{"formula": "NaAlS2", "sg": "P-4m2", "xc": "hybrid DFT (HSE06)", "atomic volume [Å3/atom]": 22.8}
{"formula": "AgCuGa2O4", "sg": "P-6m2", "case": "(0001) biaxial strain, ε = -2.4%", "xc": "DFT (PBEsol)", "atomic volume [Å3/atom]": 11.0}
{"formula": "BaSrTe2", "sg": "P4/mmm", "case": "at p = 2 GPa", "xc": "DFT (r2SCAN)", "atomic volume [Å3/atom]": 38.9}
{"formula": "B1 strontia", "case": "uniaxial strain ε = +2.25% along [001]", "xc": "mBEEF", "atomic volume [Å3/atom]": 17.7, "expt.": "unstrained SrO (Fm-3m): volume = 14.99 Å³/atom (diffraction)"}
{"formula": "CoBiSe", "sg": "Pmn21", "xc": "mBEEF", "atomic volume [Å3/atom]": 19.4}
{"formula": "Sn5Ge4Si", "sg": "Imm2", "case": "at p = 2 GPa", "xc": "BLYP", "atomic volume [Å3/atom]": 30.3}
{"formula": "Sc2AlO", "sg": "P63/mmc", "xc": "optB86b-vdW", "atomic volume [Å3/atom]": 15.6}
{"formula": "Ba2AlBiO6", "sg": "Fm-3m", "xc": "DFT (PBEsol)", "atomic volume [Å3/atom]": 13.3}
{"formula": "InAl3Sb2As2", "sg": "P3m1", "xc": "PET-MAD-S 1.6 (machine-learned potential)", "atomic volume [Å3/atom]": 27.4}
{"formula": "RbLiCl2", "sg": "P4/nmm", "case": "uniaxial strain ε = +0.8% along [001]", "xc": "DFT (PBEsol)", "atomic volume [Å3/atom]": 25.5}
{"formula": "ScTiRe4", "sg": "F-43m", "xc": "DFT (PBEsol)", "atomic volume [Å3/atom]": 16.4}
{"formula": "BiSbSeTe2", "sg": "P2/m", "case": "uniaxial strain ε = +0.75% along [010]", "xc": "r2SCAN+D3(BJ)", "atomic volume [Å3/atom]": 32.1}
{"formula": "zirconium mononitride", "sg": "P-62m", "xc": "PET-OMAD-S (machine-learned potential)", "atomic volume [Å3/atom]": 12.8, "expt.": "ZrN (Fm-3m): volume = 11.99 Å³/atom (diffraction)"}
{"formula": "Ca3Ag2Si", "sg": "P4/mmm", "xc": "MACE-MPA-0 (machine-learned potential)", "atomic volume [Å3/atom]": 24.7}
{"formula": "CdZn3SeTe2S", "sg": "Pm", "xc": "DFT (LDA)", "atomic volume [Å3/atom]": 24.6}
{"formula": "magnesium fluorotitanate", "sg": "R-3", "xc": "hybrid DFT (HSE06)", "atomic volume [Å3/atom]": 14.2}
{"formula": "LaAuSe2", "sg": "Pnnm", "case": "(010) biaxial strain, ε = -1.5%", "xc": "DFT (PBEsol)", "atomic volume [Å3/atom]": 27.0}
{"formula": "BeZn3O4", "sg": "I-42m", "xc": "r2SCAN+D3(BJ)", "atomic volume [Å3/atom]": 10.2}
{"formula": "CsRbHOCl", "sg": "P1", "xc": "GAM", "atomic volume [Å3/atom]": 28.6}
{"formula": "TaAl", "sg": "P21/m", "xc": "PET-OMAD-S (machine-learned potential)", "atomic volume [Å3/atom]": 16.3}
{"formula": "BaCu2Al", "sg": "R-3m", "case": "uniaxial strain ε = +2.25% along [0001]", "xc": "DFT (r2SCAN)", "atomic volume [Å3/atom]": 23.4}
{"formula": "W3Mo2Ru", "sg": "P4/mmm", "xc": "TPSS", "atomic volume [Å3/atom]": 15.4}
{"formula": "zinc telluride", "sg": "P6422", "case": "(11-20) biaxial strain, ε = +1.2%", "xc": "BEEF-vdW", "atomic volume [Å3/atom]": 27.8, "expt.": "unstrained ZnTe (F-43m): volume = 28.22 Å³/atom (diffraction)"}
{"formula": "BaCuGe3", "sg": "I4mm", "xc": "DFT (r2SCAN)", "atomic volume [Å3/atom]": 21.2}